Formula & Symmetry & Case & Functional & Remark & Result & measured \\
\hline
Ca3Lu4O9 & R32, rhombohedral & - & MACE-MPA-0+D3(BJ) (machine-learned potential) & - & C44 45.51 GPa; isotropic Poisson ratio (VRH) 0.301; isotropic aggregate V_P 5.363 km s⁻¹; transverse elastic wave velocity in the polycrystal 2.863 km s⁻¹; Debye temperature from elastic constants 393.0 K & - \\
Cs4Na2Li2TeSe3 & Fmm2 & at 1.5 GPa & PBEsol+D3 & - & calculated electronic band gap 2.31 eV & - \\
Ca2SnSe2S & Imm2, orthorhombic & - & TPSSh & - & calculated electronic band gap 1.82 eV & - \\
TiAu4 & I4/m, tetragonal & +1.6% biaxial strain in the (110) plane & GGA-PBEsol & without LO-TO splitting & maximum zone-center phonon frequency (no LO-TO splitting) 203 cm-1 & - \\
TiSTe & P-6m2 & on the lattice of MoSTe & r2SCAN+rVV10 & - & near-Fermi-level density of states (DOS, window half-width ≈ 0.2 eV) 0.835 states/eV per atom & - \\
Li2GeF6 & P-31m, trigonal & - & r²SCAN & - & E_f -2.95 eV atom⁻¹ & - \\
monoclinic WP2 & - & -3% biaxial strain in the (100) plane & GGA-PBEsol & - & volume per atom 13.8 Å³ per atom & unstrained WP2 (C2/m): volume = 14.60 Å³/atom (diffraction) \\
Ti5Ta & Cmmm & - & EAM (force field) & - & isotropic shear modulus μ (Hill approximation) 33.61 GPa; VRH Young's modulus 92.40 GPa; isotropic Poisson ratio (VRH) 0.375; isotropic aggregate V_P 5.073 km s⁻¹; transverse elastic wave velocity in the polycrystal 2.271 km s⁻¹; Debye temperature from elastic constants 291.8 K & - \\
NbCu & P63/mmc, hexagonal & - & r2SCAN+SOC & - & E_f 0.56 eV atom⁻¹ & - \\
TlScF6 & R-3 & at 10 GPa & mBJ & - & calculated electronic band gap 6.47 eV & - \\
ε-Ag3Sn & Pmmn & +0.75% uniaxial strain along [010] & rev-vdW-DF2 & - & near-Fermi-level density of states (DOS, window half-width ≈ 0.2 eV) 0.265 states/eV per atom & - \\
In2AlGaAs2Sb2 & Pm, monoclinic & +1.5% biaxial strain in the (001) plane & PET-OMAD-S (machine-learned potential) & without LO-TO splitting & maximum zone-center phonon frequency (no LO-TO splitting) 317 cm-1 & - \\
RhGaS & Pmn21, orthorhombic & -1% uniaxial strain along [010] & GGA-PBEsol & - & volume per atom 15.7 Å³ per atom & - \\
Cd3Te2Cl2 & I213, cubic & on the lattice of Hg3Te2Cl2 & PBE0-1/3+SOC & - & calculated direct gap E_g,dir 3.505 eV & - \\
vacancy-ordered double perovskite Cs2PbCl6 & Fm-3m & - & r²SCAN & - & wavenumber of the lowest-lying optical phonon at the Brillouin zone centre (negative if imaginary) 48.08 cm-1; directionally averaged lattice thermal conductivity κ_L at room temperature 0.400 W m⁻¹ K⁻¹; lattice thermal conductivity (κ_xx + κ_yy + κ_zz)/3 at room temperature with one isotope per element 0.401 W m⁻¹ K⁻¹ & - \\
MoS3 & Imma, orthorhombic & - & GFN1-xTB (tight binding) & without LO-TO splitting & maximum zone-center phonon frequency (no LO-TO splitting) 419 cm-1 & - \\
YGaN2 & P-4m2 & - & PET-OMAD-S (machine-learned potential) & - & wavenumber of the lowest-lying optical phonon at the Brillouin zone centre (negative if imaginary) 161.0 cm-1 & - \\
Ga2SbTe2Se2 & Cm, monoclinic & - & HSE & - & E_f -0.29 eV atom⁻¹ & - \\
Mg2Ag2Ga2Se3S3 & P1 & - & HSE & - & volume per atom 23.8 Å³ per atom & - \\
chalcopyrite CuAlS2 & - & - & r²SCAN & - & wavenumber of the lowest-lying optical phonon at the Brillouin zone centre (negative if imaginary) 82.29 cm-1 & - \\
La2CoNi5Cu4 & Cmmm & - & GGA-PBEsol & - & volume per atom 14.1 Å³ per atom & - \\
HfZr4TiN6 & P4mm, tetragonal & - & r²SCAN & - & near-Fermi-level density of states (DOS, window half-width ≈ 0.4 eV) 0.346 states/eV per atom & - \\
CdIn2SiAs4 & I-42m, tetragonal & - & PET-OMAD-S (machine-learned potential) & - & isotropic shear modulus μ (Hill approximation) 27.17 GPa; VRH Young's modulus 70.46 GPa; C11 83.59 GPa; C12 46.78 GPa; C13 45.63 GPa; C33 77.17 GPa & - \\
KNaTa2O6 & Fm-3m, cubic & -1.5% biaxial strain in the (001) plane & B1WC & - & calculated electronic band gap 3.52 eV & - \\
RuNi2Ag & R-3m & on the lattice of CoNi2Ag & r²SCAN & without LO-TO splitting & maximum zone-center phonon frequency (no LO-TO splitting) 277 cm-1 & - \\
Ga3BP3Sb & P3m1 & - & PET-OMAD-S (machine-learned potential) & - & isotropic shear modulus μ (Hill approximation) 33.83 GPa; VRH Young's modulus 88.66 GPa; C11 112.6 GPa; C12 49.34 GPa; C13 53.33 GPa; C33 180.9 GPa & - \\
NaAsCO & R-3, rhombohedral & - & SevenNet-0 (machine-learned potential) & - & C44 7.97 GPa; isotropic Poisson ratio (VRH) 0.334; isotropic aggregate V_P 3.311 km s⁻¹; transverse elastic wave velocity in the polycrystal 1.655 km s⁻¹; Debye temperature from elastic constants 207.1 K & - \\
Ti2TaAlC2 & P63mc & - & PET-OMat-S (machine-learned potential) & - & E_f -0.77 eV atom⁻¹ & - \\
Ag5PdSn2 & I4/mmm, tetragonal & - & PET-OMAD-S (machine-learned potential) & - & E_f -0.10 eV atom⁻¹ & - \\
CaRuIrSi2 & I-4m2, tetragonal & - & LAK & - & near-Fermi-level density of states (DOS, window half-width ≈ 0.2 eV) 0.454 states/eV per atom & - \\
Ca2Zn2SiGa & P-6m2 & - & GGA-PBEsol & - & near-Fermi-level density of states (DOS, window half-width ≈ 0.2 eV) 0.442 states/eV per atom; isotropic shear modulus μ (Hill approximation) 43.30 GPa; VRH Young's modulus 102.8 GPa; C11 151.2 GPa; C12 29.30 GPa; C13 33.09 GPa & - \\
CsRbCaBr4 & I4mm, tetragonal & on the lattice of CsRbCaCl4 & r2SCANh & - & calculated electronic band gap 5.89 eV & - \\